PET-MAD-S 1.6 (machine-learned potential) run on Ag2PbBr4 (space group C2/m) finished: cell volume per atom = 32 Å³ per atom
PET-OMat-S (machine-learned potential) run on LaAuSn (space group P63mc), -1% biaxial strain in the (0001) plane finished: cell volume per atom = 26 Å³ per atom
AM05 run on sodium ozonide (space group P21), P = 5 GPa (remark: doubtful: the cell's symmetry or starting geometry may have kept it from a lower structure) finished: cell volume per atom = 12 Å³ per atom; vs expt.: NaO3 (Imm2) at ambient pressure: volume 13.33 Å³/atom (diffraction)
DFT (PBEsol) run on Pt5Au (space group P4/mmm), P = 10 GPa finished: cell volume per atom = 15 Å³ per atom
SG4 run on AuCu3-type lanthanum tristannide finished: cell volume per atom = 26 Å³ per atom; vs expt.: volume 27.17 Å³/atom (diffraction)
PET-MAD-S 1.6 (machine-learned potential) run on Cu2In (space group Cmcm), P = 4 GPa finished: cell volume per atom = 14 Å³ per atom
r2SCAN meta-GGA run on Sn4Ge (space group I4/m) finished: cell volume per atom = 25 Å³ per atom
r2SCAN-L run on TaWNb2C4 (space group Pmm2) finished: cell volume per atom = 11 Å³ per atom
DFT (PBEsol) run on B3NP2 (space group Imm2), -3% uniaxial deformation along [010] finished: cell volume per atom = 9 Å³ per atom
HSEsol run on Mg2AgZn3 (space group R-3m) finished: cell volume per atom = 17 Å³ per atom
DFT-LDA run on Mg2Cl3Br (space group Pmm2) finished: cell volume per atom = 25 Å³ per atom
PET-OMat-S (machine-learned potential) run on Ga2Al3P3As2 (space group Imm2), P = 3 GPa finished: cell volume per atom = 21 Å³ per atom
r2SCAN meta-GGA run on RbLi2Sb (space group R-3m) finished: cell volume per atom = 30 Å³ per atom
DFT-LDA run on TiRuAl (space group P-62m) finished: cell volume per atom = 14 Å³ per atom
r2SCAN+SOC run on ScZrV2As2 (space group I4mm) finished: cell volume per atom = 17 Å³ per atom
rVV10 run on W2Sn2SSe7 (space group P3m1) finished: cell volume per atom = 23 Å³ per atom